DFT results

We ran PBE on CaCdO2 in P4/mmm, #123 and found that its volume is 14.0 Å³ per atom.
When LiNO3 (lithium nitrate) in R3m, #160 is calculated with PBEsol, the volume is 11.1 Å³ per atom.
When α-quartz silica in P3221, #154 is calculated with BKS (force field), the volume is 12.7 Å³ per atom. In experiments on SiO2 (P3221), the volume is 12.54 Å³/atom (diffraction).
We ran rigid-ion Morse (force field) on Al2O3 (alumina) in R-3, #148 ((0001)-plane biaxial strain: +1.6%) and found that its volume is 8.8 Å³ per atom. When unstrained Al2O3 (R-3c) is measured, the volume is 8.50 Å³/atom (diffraction).
We ran PBEsol on RhCu2Al6 in C2/m, #12 and found that its volume is 16.3 Å³ per atom.
We ran PET-OMat-S (machine-learned potential) on CoAgCu2 in Pmm2, #25 (-0.8% [001] uniaxial strain) and found that its volume is 13.2 Å³ per atom.
When La3InC in Pm-3m is calculated with MACE-MPA-0 (machine-learned potential), the volume is 27.7 Å³ per atom.
We ran PET-MAD-S 1.6 (machine-learned potential) on W3AlC2 in P63/mmc, #194 and found that its volume is 12.4 Å³ per atom.
When 3R beta-CuCNS in R3m is calculated with MACE-MPA-0 (machine-learned potential), the volume is 17.9 Å³ per atom. As measured, CuCNS (Pbca) has a volume of 16.53 Å³/atom (diffraction).
When zinc-blende boron phosphide is calculated with r2SCAN, the volume is 11.7 Å³ per atom. Experiment gives BP (F-43m) a volume of 11.77 Å³/atom (diffraction).
We ran PBEsol on Sc2InB2N5 in R-3m, #166 and found that its volume is 9.2 Å³ per atom.
When ilmenite-type manganese metastannate in R-3, #148 (pressurized to 3 GPa) is calculated with PBEsol, the volume is 11.7 Å³ per atom. Experiment gives MnSnO3 (R-3) at ambient pressure a volume of 12.02 Å³/atom (diffraction).
When In2Al4PAs5 in P3m1, #156 is calculated with PBEsol, the volume is 19.3 Å³ per atom.
We ran SevenNet-0 (machine-learned potential) on B1 iron(II) oxide ((001)-plane biaxial strain: -0.5%) and found that its volume is 10.6 Å³ per atom. When unstrained FeO (Fm-3m) is measured, the volume is 10.12 Å³/atom (298 K, diffraction).
We ran LDA on Cs2Ge2Cl3Br3 in Cm, #8 ((001)-plane biaxial strain: +1.2%) and found that its volume is 30.2 Å³ per atom.
We ran PBE on rock-salt tin telluride (pressurized to 6 GPa) and found that its volume is 29.1 Å³ per atom. As measured, SnTe (Fm-3m) at ambient pressure has a volume of 31.11 Å³/atom (diffraction).
We ran SevenNet-0 (machine-learned potential) on Sn2Ge3Si3 in Pm, #6 and found that its volume is 24.9 Å³ per atom.
We ran PET-OMAD-S (machine-learned potential) on Ga7P6As in R3m, #160 and found that its volume is 20.5 Å³ per atom.
We ran PBEsol on ThCu2Pb2 in P4/nmm, #129 and found that its volume is 21.6 Å³ per atom.
We ran PBE on pyrite-type ruthenium dioxide and found that its volume is 9.6 Å³ per atom. Experimentally, RuO2 (P42/mnm) has a volume of 10.45 Å³/atom (diffraction).
When Zn2Al2O5 in P63/mmc is calculated with PBEsol, the volume is 10.2 Å³ per atom.
When Ni4InBi in P-6m2, #187 (pressurized to 8 GPa) is calculated with rSCAN, the volume is 13.6 Å³ per atom.
When Fe8Co7Ni in P4/mmm, #123 ((001)-plane biaxial strain: +2%) is calculated with PBE, the volume is 11.7 Å³ per atom.
We ran PBE on Pb5STe4 in I4/mmm, #139 and found that its volume is 33.9 Å³ per atom.